Computed values

tetragonal In4 Mg1 Sn1 Zr2 (space group I4/mmm, No. 139) by DFT (r2SCAN) -> bulk modulus 79 GPa
cubic Cs2NiFe(CN)6 (dicesium nickel ferrocyanide) (space group Fm-3m, No. 225) by r²SCAN+rVV10 -> bulk modulus 68 GPa
tetragonal InBi (indium monobismuthide) (space group P4/nmm, No. 129) by DFT (r2SCAN) -> bulk modulus 30 GPa
GdZn (space group Pm-3m) by DFT (r2SCAN) -> bulk modulus 62 GPa
orthorhombic Ba2 Bi1 In1 S5 (space group Cmc2_1, No. 36) by DFT (r2SCAN) -> bulk modulus 43 GPa
cubic Cu3 Nd3 Sb4 (space group I-43d, No. 220) by r²SCAN+rVV10 -> bulk modulus 82 GPa
rhombohedral Tl3AlF6 (thallium hexafluoroaluminate) (space group R-3, No. 148) by r²SCAN+rVV10 -> bulk modulus 46 GPa
monoclinic Co1 Cr1 Lu2 O6 (space group P2_1/c, No. 14) by r²SCAN+U -> bulk modulus 212 GPa
tetragonal Ga1 Zr1 (space group I4_1/amd, No. 141) by DFT (r2SCAN) -> bulk modulus 123 GPa
rhombohedral I1 La1 Na2 O6 (space group R-3, No. 148) by r²SCAN+rVV10 -> bulk modulus 100 GPa
cubic CsGeBr3 (space group Pm-3m) by r²SCAN+rVV10 -> bulk modulus 28 GPa
tetragonal Gd1 H4 Mo3 Nb2 (space group P4/mmm, No. 123) by DFT (r2SCAN) -> bulk modulus 180 GPa
tetragonal Al1 Pr1 Si1 (space group I4_1md, No. 109) by DFT (r2SCAN) -> bulk modulus 87 GPa
trigonal La1 Sb2 Zn2 (space group P-3m1, No. 164), no spin by DFT (r2SCAN) -> bulk modulus 58 GPa
hexagonal CrN2 (chromium dinitride) (space group P6_3/mmc, No. 194) by DFT (r2SCAN) -> bulk modulus 345 GPa [experimental value: bulk modulus 286 GPa (in situ high-pressure X-ray diffraction)]
tetragonal Ag2 Ga1 In1 Te4 (space group I-4, No. 82) by r²SCAN+rVV10 -> bulk modulus 47 GPa
SmRu2SiP (space group I4mm) by DFT-PBE -> bulk modulus 154 GPa
hexagonal LaAl2 (lanthanum dialuminide) (space group P6/mmm, No. 191) by DFT (r2SCAN) -> bulk modulus 63 GPa [experimental value: LaAl2 (Fd-3m): bulk modulus 69 GPa]
NiCoSe2 (space group P-3m1), no spin by DFT (r2SCAN) -> bulk modulus 131 GPa
tetragonal Fe2 Gd1 Si2 (space group I4/mmm, No. 139) by DFT (r2SCAN) -> bulk modulus 126 GPa
trigonal Cd2 Sb2 Yb1 (space group P-3m1, No. 164) by DFT (r2SCAN) -> bulk modulus 46 GPa
tetragonal Al2 Ge1 Y1 (space group P4/mmm, No. 123) by DFT (r2SCAN) -> bulk modulus 78 GPa
cubic Ga1 Mn2 V1 (space group Fm-3m, No. 225) by DFT (r2SCAN) -> bulk modulus 103 GPa
ZrAl3C3 (space group R3m) by DFT (r2SCAN) -> bulk modulus 191 GPa
monoclinic Os4 W1 (space group P2_1/m, No. 11) by DFT (r2SCAN) -> bulk modulus 403 GPa
OsBe (space group Pm-3m) by DFT (r2SCAN) -> bulk modulus 280 GPa
orthorhombic O9 Pb3 Ti2 Zr1 (space group Pmm2, No. 25) by DFT (r2SCAN) -> bulk modulus 91 GPa
triclinic Co3 Na3 Ni11 O28 (space group P1, No. 1) by r²SCAN+rVV10 -> bulk modulus 69 GPa
ThSiSe (space group I4/mmm) by DFT (r2SCAN) -> bulk modulus 95 GPa
orthorhombic B4 Lu1 Mn1 (space group Cmmm, No. 65) by DFT (r2SCAN) -> bulk modulus 207 GPa
orthorhombic B1 C1 V3 (space group Cmcm, No. 63) by DFT (r2SCAN) -> bulk modulus 247 GPa
tetragonal Al2 B1 Fe2 La1 (space group P4/mmm, No. 123) by DFT-PBE -> bulk modulus 122 GPa